{"compound": "trigonal Al₉CuTi₂", "space_group": "P-3m1, no. 164", "method": "DFT-LDA", "V/N [A^3/atom]": 14.9}
{"compound": "rhombohedral ZnSiN₂", "space_group": "R-3m, no. 166", "system": "-0.5% uniaxial strain along [11-20]", "method": "DFT-LDA", "V/N [A^3/atom]": 8.3}
{"compound": "tetragonal InSc₂YN₄", "space_group": "P4/mmm, no. 123", "method": "SOGGA", "V/N [A^3/atom]": 12.3}
{"compound": "orthorhombic BiCuLa₂S₅", "space_group": "Ima2, no. 46", "method": "DFT (PBEsol)", "V/N [A^3/atom]": 20.9}
{"compound": "monoclinic TlAg₂", "space_group": "Cm, no. 8", "method": "r2SCAN meta-GGA", "V/N [A^3/atom]": 21.1}
{"compound": "tetragonal ZnMgS₂", "space_group": "I-42d, no. 122", "system": "at 4 GPa", "method": "MACE-MPA-0 (machine-learned potential)", "V/N [A^3/atom]": 20.5}
{"compound": "1T-PtS2", "space_group": "P-3m1", "system": "+1.5% biaxial strain in the (10-10) plane", "lab value": "unstrained PtS2 (P-3m1): volume = 18.26 Å³/atom (diffraction)", "method": "optB88-vdW", "V/N [A^3/atom]": 19.6}
{"compound": "trigonal GaCuSe₂", "space_group": "P3m1, no. 156", "lab value": "GaCuSe2 (I-42d): volume = 21.76 Å³/atom (293 K, diffraction)", "method": "DFT-LDA", "V/N [A^3/atom]": 21.4}
{"compound": "rhombohedral HInS₂", "space_group": "R3m, no. 160", "method": "DFT (PBEsol)", "V/N [A^3/atom]": 20.2}
{"compound": "rhombohedral Zr₂C", "space_group": "R-3m, no. 166", "method": "HSE06 hybrid DFT", "V/N [A^3/atom]": 17.2}
{"compound": "NbZn2Al", "space_group": "P4/mmm", "method": "r²SCAN+SOC", "V/N [A^3/atom]": 15.0}
{"compound": "LaPtAs", "space_group": "I41md", "method": "SevenNet-0 (machine-learned potential)", "V/N [A^3/atom]": 23.0}
{"compound": "Sc2ZrAlN", "space_group": "P4/mmm", "method": "MACE-MPA-0 (machine-learned potential)", "V/N [A^3/atom]": 17.2}
{"compound": "rhombohedral PtPb₃S₇Te", "space_group": "R3m, no. 160", "method": "MACE-MPA-0 (machine-learned potential)", "V/N [A^3/atom]": 28.1}
{"compound": "tetragonal Pd₂TiSb", "space_group": "P4/mmm, no. 123", "method": "r²SCAN+SOC", "V/N [A^3/atom]": 16.6}
{"compound": "ZnZrO3", "space_group": "Pnma", "method": "rigid-ion Morse (force field)", "V/N [A^3/atom]": 11.5}